Calculated properties

r2SCAN+rVV10 predicts that ILa2Os2 in C2/m has a magnetic moment per atom of 0.0 Bohr magnetons per atom.
r²SCAN predicts that Ba3BiO in Pm-3m has a magnetic moment per atom of 0.0 Bohr magnetons per atom.
r²SCAN gives Ti4C3N in Cmmm a formation energy per atom of -1.3 eV atom⁻¹.
r2SCAN, from the optical spectrum gives Cu2LaO6Sr in Fm-3m (wavelength: 633, thickness: 10) a plasma frequency of the conduction electrons of 4.67 eV.
r²SCAN gives BNa2O5V in Pm a magnetic moment per atom of 0.0 Bohr magnetons per atom.
r2SCAN+rVV10 predicts that As2CuK5 in P6_3/mmc has a computed Kane energy at the minimum direct band gap of 0.00 eV.
HSE predicts that NaO4ScZn2 in R3m has a computed direct gap Eg^dir of 3.52 eV, a mass density of 4.61 g/cm3 and a formation energy with respect to competing phases of 10 meV per atom.
HSE gives B4MgO12Ta2 in P-1 a computed band gap of 5.7 eV.
r2SCAN's bands fitted to HSE06's (with spin-orbit coupling) gives ClIPb in Pnma (temperature: 300, bands: hse06, carriers: holes, doping: 19) a bandgap of the input band structure (HSE06 with SOC) of 2.77 eV.
DD-r2SCANH with spin-orbit coupling predicts that AsBO4Zn4 in I-4 has an energy by which the lowest direct gap exceeds the band gap with the DD-r2SCANH functional of 0.25 eV.
a learned potential, harmonic, on a structure that the potential relaxed and DFT didn't gives Sr2PdC3 in P3m1 a frequency of the softest zone-centre optic mode with a machine-learning interatomic potential (negative when imaginary) of 35 1/cm, a highest Γ-point phonon frequency without LO-TO splitting (machine-learning potential) of 1439 1/cm, a lowest phonon frequency at cell-doubling wavevectors from a machine-learning potential (negative if imaginary) of 14 1/cm, a frequency of the most unstable phonon mode with a machine-learned interatomic potential (negative, or 0 if all modes are stable) of 0 1/cm, a MLIP maximum phonon frequency of 1470 1/cm and an average vibrational frequency calculated with a machine-learned force field of 481 1/cm.
HSE gives AgBaSb in P6_3/mmc a computed direct gap Eg^dir of 1.09 eV.
r²SCAN predicts that MgS4Zn3 in P-43m has a computed Kane energy at the minimum direct band gap of 10.62 eV.
r²SCAN predicts that LuNi5 in P6/mmm has an atomic volume of 13 Å³/atom. In the lab, it shows a volume of 13.39 Å³/atom (diffraction).
r²SCAN predicts that YPt3H in P63/mmc has an electron-phonon resistivity at 300 K of 23 μΩ-cm.
HSE predicts that KBi in P21/c has a computed band gap of 0.8 eV.